Formula  Symmetry  System  Method  Result  experiment
H-LaBO3  P21/m  -  HSE  calculated band gap 6.28 eV  -
ZnSe2O5  Pbcn  -  r²SCAN  formation energy -1.02 eV atom⁻¹  formation enthalpy -888.3 kJ/mol (298 K, approximate, derived from dissolution enthalpy, acid solution calorimetry)
rhombohedral GeSe  R3m  -  HSE  calculated minimum direct band gap 0.69 eV; calculated E_gap with SO coupling 0.60 eV  GeSe (Pnma): smallest direct gap 1.15 eV (single crystal, room-temperature absorption); GeSe (orthorhombic, Pnma): band gap 1.14 eV (single crystal)
HgBe2Te3  Pmn21  -  HSE  calculated minimum direct band gap 1.60 eV; calculated E_gap with SO coupling 1.49 eV  -
NaLiTlMgSbSe4  R3m  (11-20) facet  r²SCAN  surface energy 0.40 J/m²  -
Mo5PtGe2  I4/mcm  (211) facet  r²SCAN  surface energy 2.17 J/m²  -
Pd2Cu  P-3m1  no spin  r²SCAN  volume per atom 13.9 Å3/atom  -
Zr3Ru2OsB3  P2/m  -  r²SCAN  formation energy -0.75 eV atom⁻¹  -
Li2MnTiO4  P4122  -  r2SCANh  net spin moment 0.00 μ_B/atom  -
CoCuAl2  Fm-3m  -  r²SCAN  net spin moment 0.00 μ_B/atom  -
Ni10Zn8PbBi2  I4/mmm  -  r²SCAN  volume per atom 14.4 Å3/atom  -
CsLaO2  R-3m  (0001) surface  r2SCAN+rVV10  surface energy 0.50 J/m²  -
ordered Ga0.5Al1.5Te3  P1  -  r2SCAN+rVV10  formation energy -0.49 eV atom⁻¹  -
Cs2AgYCl6  Fm-3m  -  an optimally tuned hybrid with spin-orbit coupling  calculated band gap 7.43 eV  -
Ti5O9  Cm  -  r²SCAN  bulk elastic modulus 191 GPa  -
W3TeS5  P31m  -  r²SCAN  net spin moment 0.00 μ_B/atom  -
Hf3In2B4  C2/m  -  r²SCAN  net spin moment 0.00 μ_B/atom  -
Zr3Ni6Al2  R-3m  -  r²SCAN  average formation energy E_f for a vacancy set 1.18 eV  -
MgIn2SeS3  C2/m  -  r2SCAN+rVV10  ionisation energy of a hydrogen-like donor 12.3 meV; effective donor Bohr radius aD 44.7 Å; ε_static (point-charge screening) 13.0  -
ordered CsIn0.5Ga0.5F3  R3  (01-15) facet  r2SCAN+rVV10  surface energy 0.40 J/m²  -
MnBe2P2  P-3m1  -  HSE  calculated minimum direct band gap 2.01 eV  -
Hf3ZnO  Cmcm  (001) facet  r²SCAN  surface energy 2.04 J/m²  -
Hf2TaW3  P-3m1  (01-12) facet  r²SCAN  workfunction 4.65 eV  -
Ti5CN3  R-3m  -  r²SCAN  volume per atom 10.6 Å3/atom  -
KAlSi  P4/nmm  -  r²SCAN  formation energy -0.15 eV atom⁻¹  -
LiCu3AlSbO6  C2  -  r²SCAN  formation energy -1.66 eV atom⁻¹  -
La4Cu2WO8Se2  Ccce  -  r²SCAN  formation energy -2.77 eV atom⁻¹  -
CdAlAsS  Pmn21  -  r²SCAN  theoretical density 4.29 g cm⁻³; energy relative to competing phases -27 meV atom⁻¹; energy of cohesion 3.37 eV atom⁻¹  -
AcHfN2  R-3m  -  r²SCAN  net spin moment 0.00 μ_B/atom  -
Mg2Zn7Sn2TeO16  C2221  Li on Zn's site  r2SCAN, against HSE06's band edges  EA − EV 1.21 eV; deepest defect level measured from the nearest band edge 1.21 eV  -
CaPb2MgO6  R3  neutral O vacancy, O-rich  r²SCAN  formation energy 2.21 eV  -
CsSe2  I4/mcm  -  a learned potential, on a structure that the potential relaxed and DFT didn't  MLIP-relaxed volume (no DFT relaxation) 34.93 Å3/atom; formation energy from a machine-learning potential on its own relaxed structure without DFT relaxation -0.695 eV atom⁻¹; MLIP energy above competing phases (MLIP-relaxed structure, no DFT relaxation) 153 meV atom⁻¹  -